Crystal  Space group  System  measured  Functional  Remark  Result
LaMn2Li3  P6/mmm  -  -  PBEsol  -  volume 18.8 Å³ per atom
NiPt2ZrSi4  Pm, no. 6  +2.4% uniaxial deformation along [001], cell otherwise fixed  -  PBEsol  -  mean distance to the nearest neighbour 2.437 Å; shortest distance from Zr to its first shell of neighbours 2.592 Å; longest distance from Zr to its first shell of neighbours 2.977 Å
Cd3SSe2  I4/mmm, no. 139  -  -  PBEsol  -  density 6.766 g/cm³; mean distance to the nearest neighbour 2.737 Å; lattice constant a 3.935 Å; lattice constant c 16.71 Å; mean distance from the Cd site to its 6 nearest neighbours 2.784 Å
Na6SbBi  P-6m2, no. 187  fixed Na6AsBi cell  -  HSEsol  -  calculated smallest direct gap 0.730 eV
GaSbTe3  Immm, no. 71  -  -  PBE  -  density of states within about 0.2 eV of the Fermi level 0.384 states/eV per atom
Ni2Ir2SiGe3  Pm, no. 6  external pressure of 4 GPa  -  PBEsol  -  volume 13.7 Å³ per atom
MoCoSi  F-43m  -3% biaxial strain in the (001) plane, other dimensions held  -  PBE  -  density of states within about 0.2 eV of the Fermi level 1.229 states/eV per atom; mean Fermi velocity 2.059 10⁵ m/s; spin polarisation near the Fermi level 33.60 %; largest spin moment on one atom 0.390 μB
Hf2CaBaO6  P4/mmm, no. 123  -  -  PBE  -  formation energy -3.38 eV per atom
Mg2AsCl  R3m  +1.5% biaxial strain in the (0001) plane  -  PET-OMat-S+D3(BJ) (machine-learned potential)  -  volume 25.7 Å³ per atom
NaCl-type CdSe  -  -  CdSe (P63mc): volume 28.05 Å³/atom (diffraction)  PET-OMAD-S (machine-learned potential)  -  volume 22.3 Å³ per atom
TiNbBa2O6  P4/mmm, no. 123  -  -  r²SCAN  without LO-TO splitting  highest zone-center phonon 652 cm⁻¹
2H-WSSe  -  applied [1-100]–[11-20] shear of +1.5%  WSSe (alloy, P63/mmc): optical gap 1.77 eV (1 layer, micro-photoluminescence peak)  GW (G₀W₀@PBE)  -  calculated smallest direct gap 2.188 eV